DFT results

When MgZn2Te3 (P-4m2) is calculated with PBEsol, the a-axis lattice constant is 4.362 Å, the c lattice constant is 18.71 Å, the ρ_calc is 5.017 g cm⁻³, the mean nearest-neighbour distance is 2.671 Å, the minimum first-shell distance around Mg is 2.764 Å and the longest Mg–neighbour distance in the first coordination sphere is 2.768 Å.
When rocksalt lanthanum arsenide (Fm-3m) is calculated with MACE-MPA-0 (machine-learned potential), the mean atomic volume is 29.8 Å3/atom. Experimentally, it has a volume of 29.09 Å³/atom (diffraction).
We ran PET-MAD-S 1.6 (machine-learned potential) on Mg2Cd3Te5 (R3m) and found that its mean atomic volume is 34.6 Å3/atom.
We ran PBE on zinc-blende CdTe (F-43m) (+2.4% uniaxial strain along [110]) and found that its CBM effective mass is 0.05 mₑ. When unstrained CdTe (F-43m) is measured, the electron mass is 0.096 m_e.
We ran r²SCAN on Al2NP (R3m) (+3% biaxial strain in the (0001) plane) (remark: doubtful: the gap is so narrow that the bands may be crossed or inverted) and found that its calculated minimum direct band gap is 0.077 eV.
We ran PBE on rhombohedral ordered Mg0.5Zn0.5O (R-3m) (biaxial ε∥ = -1%, (0001) plane) (remark: without LO-TO splitting) and found that its highest optical phonon frequency at Γ is 531 cm⁻¹.
We ran PBE on tetragonal Pb3Se4Sn (P4/mmm) (+2.4% [110] uniaxial strain) and found that its mean atomic volume is 30.1 Å3/atom.
When trigonal Al2InO6Sc (P-3m1) is calculated with SevenNet-0 (machine-learned potential), the lowest optical phonon frequency at Γ (imaginary shown as negative) is 107.1 cm⁻¹.